Simulation summary

half-Heusler ScNiSb was studied in BLYP, where its calculated lowest direct band-gap energy E_dir equals 1.217 eV.

cubic Li2NaPb [Fm-3m] was studied in GGA-PBEsol (remark: doubtful), where its electronic density of states near the Fermi level (within about 0.4 eV) equals 0.402 states/eV per atom.

Within MACE-MPA-0 (machine-learned potential), orthorhombic ordered Li4Si0.5Ge0.5O4 [Amm2] is found to have a G_VRH of 52.12 GPa, a VRH-averaged elastic modulus E of 130.7 GPa, a largest normal-mode wavenumber at the simulation cell's Brillouin-zone center of 856.7 cm-1, a mixing enthalpy with respect to Cmcm Li4GeO4 and Cmcm Li4SiO4 of 1.610 meV per atom, a Poisson's ratio from the Hill-averaged bulk and shear moduli of 0.253 and a polycrystalline longitudinal sound velocity of 7.679 km s⁻¹.

Within GGA-PBEsol, tetragonal Sr2NiMoO6 is found to have a maximum local spin moment of 1.543 μ_B. When it is measured, the ordered moment is 1.92 μB (for Ni, 2 K, neutron powder diffraction).

Within GGA-PBEsol, a (110)-oriented surface of zinc-blende GaBi (6.7 Å film) is found to have a work function of 4.27 eV.

The (010) surface of Ni2GaAs [Pmc21] (17.4 Å film) was studied in GGA-PBEsol (remark: doubtful: it includes the strain energy of another functional's geometry), where its γ_surf equals 1.69 J/m².

A (010)-oriented surface of orthorhombic Fe5CoNi2 [Cmm2] (3.8 Å film) was studied in MACE-MPA-0 (machine-learned potential), where its γ_surf equals 2.13 J/m².

Within r²SCAN, neutral V(N) (site 5 of 7) in monoclinic Hf5ZrTiN7 [Cm] (42-atom cell, from the pure elements) (remark: doubtful) is found to have an E_form of 3.41 eV.

A (11-20)-oriented surface of trigonal Ga2NP [P3m1] (7.0 Å film) was studied in GGA-PBE, where its calculated E_gap equals 1.16 eV.

Within GGA-PBE, B(Si) (next to 1 Ge and 3 Si) in monoclinic ordered Ge0.4Si0.6 [Cm] (1 in 18) (remark: doubtful: it includes the strain energy of another functional's geometry) is found to have an energy of substitution of 0.70 eV.

A (001)-oriented surface of Si (13.6 Å film, hydrogen-capped) was studied in GGA-PBEsol, where its calculated E_gap equals 0.91 eV. Measurements on bulk Si (adamantine, Fd-3m) find a band gap of 1.12 eV (300 K).

Within HSE, beta-Si3N4 [P6_3/m] is found to have a calculated widest DOS gap near the Fermi level EF of 5.842 eV and a calculated gap between the highest occupied and lowest unoccupied levels of 5.842 eV. In the lab, Si3N4 (amorphous) shows a band gap of 5.0 eV (stoichiometric).

rhombohedral ordered In0.5Al0.5GaO3 [R3] was studied in PBE+D3(BJ) (remark: doubtful: it includes the strain energy of another functional's geometry), where its formation energy per atom equals -2.06 eV per atom.

Within GGA-PBEsol, orthorhombic ordered PbZr0.5Ti0.5O3 [Amm2] is found to have a directional harmonic mean hole mass ⟨1/mh*⟩⁻¹ of 0.538 m₀.

L10 CuNi [P4/mmm] was studied in LDA (remark: doubtful), where its mean atomic volume equals 10.4 Å³/atom.

Within HSE, Nb(Zr) (site 2 of 2) in orthorhombic Zr3SiO8 [Cmmm] (1 in 6) (remark: doubtful) is found to have a calculated widest DOS gap near the Fermi level EF of 2.051 eV.

Fe substituting for Ge (site 2 of 2) in SnGe2N4 [Cc] (25% Fe) was studied in WC, where its total spin magnetic moment of the cell equals 4 μ_B and its maximum local spin moment equals 3.233 μ_B.

GaAlPSb [R3m] was studied in MACE-MPA-0 (machine-learned potential), where its formation energy per atom equals -0.25 eV per atom.

Within GGA-PBEsol, defect chalcopyrite ZnGa2S4 is found to have a lattice constant a of 5.272 Å and a c-axis length of 10.39 Å. Experiment gives ZnGa2S4 (I-4) a = 5.274, c = 10.44 Å (defect chalcopyrite, 298 K, structure assignment uncertain).

monoclinic K4Na4AsPCl2 [Pm] was studied in GGA-PBEsol, where its shear sound speed (polycrystalline) equals 1.850 km s⁻¹ and its Debye temperature from elastic wave velocities equals 200.5 K.

Within PET-MAD-S 1.6 (machine-learned potential), trigonal Sc2In3AlN6 [P3m1] is found to have a bulk elastic modulus of 206 GPa.

A (110)-oriented surface of InP (6.2 Å film) was studied in GGA-PBE, where its E_vac − E_VBM equals 5.21 eV. Measurements on the (110) surface of InP (F-43m) find an ionisation energy of 5.69 eV (zincblende, (110) face, 300 K, photoemission).

Within r²SCAN, the (100) surface of WRuO4 [P-421m] (4.8 Å film) (remark: doubtful: it includes the strain energy of another functional's geometry) is found to have a γ_surf of 1.43 J/m².

Within GGA-PBE, a (100)-oriented surface of orthorhombic ordered W0.5Mo0.5 [Cmmm] (9.4 Å film) (remark: doubtful: it includes the strain energy of another functional's geometry) is found to have a γ_surf of 3.78 J/m².

A (001)-oriented surface of orthorhombic S [Cmmm] (15.5 Å film) was studied in r²SCAN (remark: doubtful: it includes the strain energy of another functional's geometry), where its γ_surf equals -0.02 J/m².

Within GGA-PBEsol, Ga4AlPAs4 [I-4m2] is found to have a lattice constant a of 3.978 Å, a c-axis length of 28.05 Å, a volumetric mass density of 4.764 g cm⁻³, a mean NN distance of 2.427 Å and a minimum interatomic distance of 2.386 Å.

Within PET-OMat-S (machine-learned potential), rhombohedral ordered Ga0.8Al0.2P [R3m] (remark: without LO-TO splitting) is found to have a highest-frequency Γ mode without LO–TO splitting of 442 cm-1.

Zr(Bi) (site 2 of 2) in a sheet of Bi2InSbS2Te4 (1 in 4) was studied in r²SCAN (remark: doubtful), where its total spin magnetic moment of the cell equals 1 μ_B and its maximum local spin moment equals 0.229 μ_B.

Cu3Au-type ZnPt3 was studied in GGA-PBE, where its electronic density of states near the Fermi level (within about 0.2 eV) equals 0.985 states/eV per atom and its Fermi velocity averaged over the Fermi surface equals 3.791 10⁵ m/s.

Within r²SCAN, Pt3PdSi4 [Pm] is found to have an electronic density of states near the Fermi level (within about 0.4 eV) of 0.235 states/eV per atom.

rhombohedral ordered YAl0.5Ga0.5O3 [R-3] was studied in GGA-PBE, where its mean atomic volume equals 11.0 Å³/atom.

Within GGA-PBE, monoclinic ordered Mg2.5Zn0.5Ga0.5Al1.5O6 [Cm] is found to have a calculated E_gap of 2.83 eV.